{"compound": "GaAl2NSb2", "space_group": "Cm", "method": "PET-MAD-S 1.6 (machine-learned potential)", "formation enthalpy [eV per atom]": -0.28}
{"compound": "SnPdAuIn", "space_group": "P3m1, #156", "method": "DFT-PBE", "formation enthalpy [eV per atom]": -0.28}
{"compound": "YHg", "space_group": "Pm-3m", "method": "LAK", "formation enthalpy [eV per atom]": -0.28}
{"compound": "CuRu", "space_group": "P-6m2, #187", "method": "DFT-r2SCAN", "formation enthalpy [eV per atom]": 0.34}
{"compound": "CdPbSe2", "space_group": "R-3m, #166", "method": "DFT-PBEsol", "formation enthalpy [eV per atom]": -0.50}
{"compound": "VF2", "space_group": "Fm-3m, #225", "method": "DFT-PBE", "formation enthalpy [eV per atom]": -2.20}
{"compound": "cristobalite-type BAsO4", "space_group": "I-4, #82", "method": "r²SCAN+D3(BJ)", "remark": "doubtful: it includes the strain energy of another functional's geometry", "formation enthalpy [eV per atom]": -1.80}
{"compound": "PtCuAl2", "space_group": "P-6m2", "method": "DFT-r2SCAN", "remark": "doubtful: it includes the strain energy of another functional's geometry", "formation enthalpy [eV per atom]": -0.45}
{"compound": "NbHf2CN2", "space_group": "I4mm, #107", "method": "SCAN", "remark": "doubtful: it includes the strain energy of another functional's geometry", "formation enthalpy [eV per atom]": -1.43}
{"compound": "MoTaNb", "space_group": "I4mm, #107", "method": "DFT-PBE", "formation enthalpy [eV per atom]": -0.12}
{"compound": "W2CSi", "space_group": "P-6m2", "method": "DFT (LDA)", "remark": "doubtful: it includes the strain energy of another functional's geometry", "formation enthalpy [eV per atom]": -0.06}
{"compound": "RuWAlC", "space_group": "P-6m2, #187", "method": "DFT-PBEsol", "formation enthalpy [eV per atom]": 0.04}
{"compound": "ordered In0.5Ga0.5N", "space_group": "R3m, #160", "method": "DFT-PBEsol", "formation enthalpy [eV per atom]": -0.25}
{"compound": "Al5PtW2", "space_group": "P4/mmm, #123", "method": "DFT-PBEsol", "formation enthalpy [eV per atom]": -0.15}
{"compound": "NbVC", "space_group": "P3m1, #156", "method": "DFT-PBEsol", "formation enthalpy [eV per atom]": -0.49}
{"compound": "Heusler InAu2Y", "space_group": "Fm-3m, #225", "method": "PET-OMAD-S (machine-learned potential)", "formation enthalpy [eV per atom]": -0.73}
{"compound": "AlGa2P2As", "space_group": "P3m1, #156", "method": "r²SCAN+rVV10", "remark": "doubtful: it includes the strain energy of another functional's geometry", "formation enthalpy [eV per atom]": -0.53}
{"compound": "Ta2ZrC3", "space_group": "P-3m1, #164", "method": "DFT-PBE", "remark": "doubtful: it includes the strain energy of another functional's geometry", "formation enthalpy [eV per atom]": -0.79}
{"compound": "TaMo5Pt2", "space_group": "P-4m2", "method": "DFT-PBEsol", "formation enthalpy [eV per atom]": -0.19}
{"compound": "SnCuAuIn", "space_group": "P3m1, #156", "method": "PET-MAD-S 1.6 (machine-learned potential)", "formation enthalpy [eV per atom]": -0.11}
{"compound": "ZnCuN", "space_group": "F-43m, #216", "method": "DFT-PBEsol", "formation enthalpy [eV per atom]": 0.46}
{"compound": "LaAl2Ge2", "space_group": "P-3m1", "method": "DFT-PBE", "formation enthalpy [eV per atom]": -0.47}
{"compound": "AlB3P4", "space_group": "P-43m, #215", "method": "SCAN", "remark": "doubtful: it includes the strain energy of another functional's geometry", "formation enthalpy [eV per atom]": -0.29}
{"compound": "YC6", "space_group": "Pm-3m, #221", "method": "SCAN", "formation enthalpy [eV per atom]": 2.13}
{"compound": "Cd2Li5", "space_group": "R-3m, #166", "method": "DFT-PBEsol", "formation enthalpy [eV per atom]": -0.19}
{"compound": "ScYN2", "space_group": "P4/nmm", "method": "vdW-DF", "remark": "doubtful: it includes the strain energy of another functional's geometry", "formation enthalpy [eV per atom]": -2.06}
{"compound": "W3Nb", "space_group": "Pm-3m", "method": "PET-MAD-S 1.6 (machine-learned potential)", "formation enthalpy [eV per atom]": 0.55}
{"compound": "Al2MoZr3N2", "space_group": "P3m1, #156", "method": "DFT-r2SCAN", "formation enthalpy [eV per atom]": -0.95}
{"compound": "Na2Au", "space_group": "I4/mcm", "method": "DFT-r2SCAN", "formation enthalpy [eV per atom]": -0.28}
{"compound": "scheelite-type TcKO4", "method": "SevenNet-0 (machine-learned potential)", "formation enthalpy [eV per atom]": -1.74, "expt.": "formation enthalpy = -1022 kJ/mol (assessed cycle from measured solution and combustion enthalpies)"}
{"compound": "PbZn2", "space_group": "Fm-3m, #225", "method": "WC", "formation enthalpy [eV per atom]": 0.48}
{"compound": "CuRhTi2", "space_group": "P4mm, #99", "method": "DFT-PBE", "remark": "doubtful: it includes the strain energy of another functional's geometry", "formation enthalpy [eV per atom]": -0.35}